Simulation summary

- Li6Zn3P4S16 [P1]: HSE06 hybrid DFT calculated bandgap energy 3.75 eV
- Ag2K2F9 [C2/m]: r2SCAN meta-GGA calculated bandgap energy 1.01 eV
- Rb2NiPdF6 [P63/mmc]: r²SCAN+U calculated bandgap energy 2.32 eV
- Hf2LaRbO6 [Pmc2_1]: HSE06 hybrid DFT calculated bandgap energy 5.40 eV
- perovskite potassium trifluoromagnesate [Pm-3m]: DD-r²SCANH calculated bandgap energy 13.74 eV
- CuAgF8 [C2/m]: DFT (PBE) calculated bandgap energy 0.00 eV
- GaMn4LiAs4 [I-42m]: HSE06 hybrid DFT calculated bandgap energy 1.27 eV
- CsNa2BP2 [Cm]: HSE06 hybrid DFT calculated bandgap energy 2.66 eV
- MgCa2P2 [Ibam]: HSE06 hybrid DFT calculated bandgap energy 2.10 eV
- Rb6PtS2 [Immm]: r²SCAN+rVV10 calculated bandgap energy 1.93 eV
- Y2TlCl7 [R3]: HSE06 hybrid DFT calculated bandgap energy 5.39 eV
- GaAlGe2Te2 [R3m]: DD-RSH-CAM with spin-orbit coupling calculated bandgap energy 1.28 eV
- cobalt sulfoantimonide (CoSbS) [Pca2_1]: HSE06 hybrid DFT calculated bandgap energy 1.32 eV [experimental value: CoSbS (Pbca): optical gap 0.62 eV (roughly, below 200 K, by extrapolating the optical absorption edge, on a single crystal)]
- ZnKP [R-3m]: r²SCAN+rVV10 calculated bandgap energy 0.86 eV
- GeBrCl [C2/m]: HSE06 hybrid DFT calculated bandgap energy 3.27 eV
- TlNaSe2 [I-42d]: HSE06 hybrid DFT calculated bandgap energy 1.49 eV
- Co2SbO6 [P-31m]: r²SCAN+U calculated bandgap energy 0.85 eV
- PdPoF4 [C2]: HSE06 hybrid DFT calculated bandgap energy 1.46 eV
- Tl2PdCl6 [Fm-3m]: HSE06 hybrid DFT calculated bandgap energy 1.71 eV
- PbYCuSe3 [Cmcm]: HSE06 hybrid DFT calculated bandgap energy 2.03 eV
- PdNaKAs2 [Cmcm]: HSE06 hybrid DFT calculated bandgap energy 1.31 eV
- AlScF6 [Fm-3m]: HSE06 hybrid DFT calculated bandgap energy 9.20 eV
- PdBaNaH3 [P6_3/mmc]: DD-r²SCANH with spin-orbit coupling calculated bandgap energy 2.88 eV
- hexagonal YFO [P6_3/mmc]: DFT (PBE) calculated bandgap energy 0.58 eV [experimental value: YFeO3 (Pnma): band gap 2.6 eV]